DFT results

- MoV2O7 (space group P21, monoclinic): r2SCAN+U+rVV10 (remark: the magnetic order is undecided) maximum local moment m_max 0.84 μB, net magnetization 0.22 T, magnetic energy difference ΔE = E_other − EFM (lowest-energy other order) 0.0 meV per magnetic atom
- TiFe3O6 (space group P1, triclinic): r2SCAN+U maximum local moment m_max 3.91 μB, net magnetization 0.45 T, magnetic energy difference ΔE = E_other − EFM (lowest-energy other order) -126 meV per magnetic atom
- Ga5Ge2Bi (space group R-3m): DFT (r2SCAN) mass density 6.99 g cm⁻³, ΔE vs. competing phases 169 meV per atom, atomisation energy per atom 2.87 eV/atom, density of states at the Fermi level 0.43 per eV per atom
- MoGe2P6 (space group P-1, triclinic): hybrid DFT (HSE06) computed smallest valence-to-conduction band separation at the same k-point 0.87 eV
- RuMnTc3V3 (10-14) surface (space group R3m, rhombohedral): r2SCAN+rVV10 surface energy γ 3.39 J/m2
- CuPd5V3 (space group Imm2, orthorhombic): DFT (r2SCAN) maximum local moment m_max 1.60 μB, net magnetization 0.00 T, magnitude of the spin polarisation P at the Fermi energy 0.00 %
- Ni7(TeO3)6Cl2 (space group R-3): r2SCAN+U ΔEf -1.21 eV/atom
- Zr9C (space group R3m, rhombohedral): DFT (r2SCAN) V/N 21.8 A^3/atom
- PbSr2TeSe2 (110) surface (space group I4/mmm, tetragonal): r2SCAN+rVV10 surface energy γ 0.43 J/m2
- Ru2AgP3 (space group Pnma): r2SCAN+rVV10 ΔEf -0.28 eV/atom
- LiAl3B6O16H4 (space group R3m, rhombohedral): DFT (r2SCAN) computed smallest valence-to-conduction band separation at the same k-point 7.66 eV
- Sn3Al2N4 (space group R3m, rhombohedral): r2SCAN+rVV10 ΔEf -0.66 eV/atom
- BaSrHfFePN2H (space group P4/nmm), double counting: fixed, bands: r2scan, kelvin: 600: r2SCAN+DMFT at 600 K with a fixed double counting spectral weight on magnetic ions normalised to the total at the poorer edge of the DMFT energy gap, assigned 0 if there is no gap or a broad band sets it 0.00 %
- Fe2ZnGeN4 (space group Pc, monoclinic): DFT (r2SCAN) maximum local moment m_max 3.36 μB
- Cr2PbBaO5 (space group P-1, triclinic): r2SCAN+U maximum local moment m_max 2.42 μB, net magnetization 0.00 T, magnetic energy difference ΔE = E_other − EFM (lowest-energy other order) -22 meV per magnetic atom
- MoFeCsO5 (space group P212121, orthorhombic): DFT (r2SCAN) maximum local moment m_max 3.47 μB, net magnetization 0.00 T, magnetic energy difference ΔE = E_other − EFM (lowest-energy other order) -350 meV per magnetic atom
- Ba2CoFe2O7 (space group P-421m): r2SCAN+U V/N 16.3 A^3/atom
- Y2Cu5Bi (space group Cmcm): DFT (r2SCAN) ΔEf -0.38 eV/atom
- Ga3Br5 (space group C2/m): r2SCAN+rVV10 V/N 30.6 A^3/atom
- Hg4SiO4 (space group I41/a, tetragonal): r2SCAN+rVV10 V/N 17.2 A^3/atom
- Ru2Ag3As5 (space group P-1): r2SCAN+rVV10 ΔEf -0.21 eV/atom
- InBa2F7 (space group Pnma, orthorhombic): DFT (r2SCAN) mass density 5.41 g cm⁻³, ΔE vs. competing phases 34 meV per atom, atomisation energy per atom 4.92 eV/atom
- Mo2RhTe4 (space group P-1, triclinic): HSE06+D3 mass density 8.36 g cm⁻³
- AlGa4Ru6Cr (space group Immm, orthorhombic): DFT (r2SCAN) ΔEf -0.36 eV/atom
- TaMgLaCaO6 (space group P21, monoclinic): DFT (r2SCAN) mass density 6.46 g cm⁻³, ΔE vs. competing phases -27 meV per atom, atomisation energy per atom 6.68 eV/atom
- VNb2O4 (space group P1, triclinic): r2SCAN+U computed smallest valence-to-conduction band separation at the same k-point 0.60 eV
- TiY2N2 (space group P21/m, monoclinic): DFT (r2SCAN) mass density 5.33 g cm⁻³, ΔE vs. competing phases 93 meV per atom, atomisation energy per atom 6.02 eV/atom, density of states at the Fermi level 0.38 per eV per atom
- Al4GaFe5 (space group P4/mmm, tetragonal): DFT (r2SCAN) K0 141 GPa
- HfMn2O6 (space group P-31m, trigonal): derived from a Pourbaix diagram (r2SCAN+U, with tabulated energies of ions and oxides) largest thermodynamic driving force for aqueous decomposition at pH 14 over the 0.6 to 1.5 V potential window, normalized per Mn atom 0.58 eV
- Ba2TeF2 (space group I4/mmm), (102) surface: r2SCAN+rVV10 surface energy γ 0.60 J/m2
- VNa7O6 (space group P213, cubic): DFT (r2SCAN) mass density 2.63 g cm⁻³, ΔE vs. competing phases 30 meV per atom, atomisation energy per atom 3.98 eV/atom
- Mg15CaSi8 (space group Pm, monoclinic): DFT (r2SCAN) mass density 2.18 g cm⁻³, ΔE vs. competing phases 81 meV per atom, atomisation energy per atom 2.87 eV/atom, density of states at the Fermi level 0.09 per eV per atom